Zr$_6$Si$_2$Al (#189), on the lattice of Zr6Ga2Al by hybrid DFT (HSE06) -> DOS within ~0.2 eV of E$_F$ 0.623 states/eV per atom
Ir$_4$Cu$_3$ (#146) by WC -> DOS within ~0.2 eV of E$_F$ 0.979 states/eV per atom
MgCd$_2$STe$_2$ (#119) by DFT (LDA) (remark: without LO-TO splitting) -> highest Γ-point phonon frequency 293 1/cm
IrInS (Pmn21) by DFT (PBEsol) -> formation energy -0.34 eV/atom
ordered MgSe$_{0.5}$Te$_{0.5}$ (#156), -0.5% biaxial strain in the (0001) plane by BLYP+D3(BJ) -> energy difference ΔE with respect to the unstrained lattice 0.372 meV per atom, mean in-plane stress σ$_∥$ (positive = tensile) -0.407 GPa
Cu$_2$P (#225) by DFT (PBEsol) -> lowest Γ-point phonon frequency excluding acoustic modes (imaginary reported as negative) 159.7 1/cm, λ$_{ep}$ 0.273, 300 K electron mean free path 12.65 nm
InGa$_2$P$_2$As (#119) by GFN1-xTB (tight binding) -> cell volume per atom 23.7 Å³ per atom
ordered GaP$_{0.2}$As$_{0.8}$ (#119) by HSEsol -> calculated electronic band gap 1.51 eV [experimental value: GaP0.2As0.8 (alloy, F-43m): band gap = 1.62 eV (300 K)]
ordered Hf$_{0.5}$Ti$_{0.5}$Ni$_3$ (#65) by DFT (LDA) -> DOS within ~0.2 eV of E$_F$ 0.715 states/eV per atom
WPtRh (#107) by WC -> cell volume per atom 14.8 Å³ per atom
Au$_2$GeSSe$_2$ (#36) by PET-OMat-S (machine-learned potential) (remark: doubtful: it relaxed to a cell whose proportions differ from the given one's by over 8%) -> cell volume per atom 31.0 Å³ per atom
SnGeSiO$_6$ (#149), -3% biaxial strain in the (0001) plane by DFT (PBEsol) (remark: without LO-TO splitting) -> highest Γ-point phonon frequency 792 1/cm
ZrRhBi (#216) by PBEsol+DMFT -> maximum long-time d-shell magnetic moment in the paramagnetic phase 0.033 μB, instantaneous d-shell moment (maximum over sites) 1.162 μB
TiV$_5$ (#12) by r2SCAN+rVV10 -> cell volume per atom 13.8 Å³ per atom
ordered In$_{0.5}$Ga$_{0.5}$N (#122), +1% biaxial strain in the (001) plane by DFT (r2SCAN) -> energy difference ΔE with respect to the unstrained lattice 1.454 meV per atom, mean in-plane stress σ$_∥$ (positive = tensile) 1.843 GPa
AgVGe (#129), on the lattice of MgVGe by DFT (r2SCAN) -> mean nearest-neighbor separation 2.648 Å, average of the 9 shortest interatomic distances from the Ag site 2.855 Å
ordered In$_{0.75}$Al$_{0.25}$P (#160), +2.25% shear strain between [11-20] and [0001] by DFT (PBEsol) (remark: doubtful) -> direction-averaged optical dielectric constant 10.35, directionally averaged long-wavelength refractive index 3.217
SrZr$_2$Pt$_2$ (#139) by DFT (PBEsol) -> DOS within ~0.2 eV of E$_F$ 0.522 states/eV per atom, Voigt–Reuss–Hill shear modulus 40.65 GPa, E$_{Hill}$ 108.4 GPa, elastic modulus C$_{11}$ 182.2 GPa, elastic modulus C$_{12}$ 73.21 GPa, elastic modulus C$_{13}$ 82.45 GPa
La$_5$Nb$_2$O$_{12}$ (#12) by BEEF-vdW -> cell volume per atom 16.0 Å³ per atom
GeSiCSn (#156), at 5 GPa by DFT (r2SCAN) -> cell volume per atom 17.7 Å³ per atom
silver gallium selenide (#115) by vdW-DF3-opt2 (remark: doubtful: it includes the strain energy of another functional's geometry) -> energy difference ΔE with respect to the I$\bar{4}$2d phase 32.85 meV per atom
wurtzite beryllium telluride, +2.4% biaxial strain in the (0001) plane, other dimensions held by SCAN+rVV10 -> energy difference ΔE with respect to the unstrained lattice 11.97 meV per atom, mean in-plane stress σ$_∥$ (positive = tensile) 3.384 GPa
FeCo$_4$Zn$_3$ (#123) by MACE-MPA-0 (machine-learned potential) -> elastic modulus C$_{44}$ 116.8 GPa, Poisson's ratio (Hill) 0.314, aggregate compressional wave velocity V$_P$ 5.519 km s⁻¹, polycrystalline shear wave velocity 2.875 km s⁻¹, θ$_D$ from elastic constants 418.5 K
Ba$_4$SbTe$_2$I (#139) by r2SCAN+D3(BJ) (remark: without LO-TO splitting) -> highest Γ-point phonon frequency 124 1/cm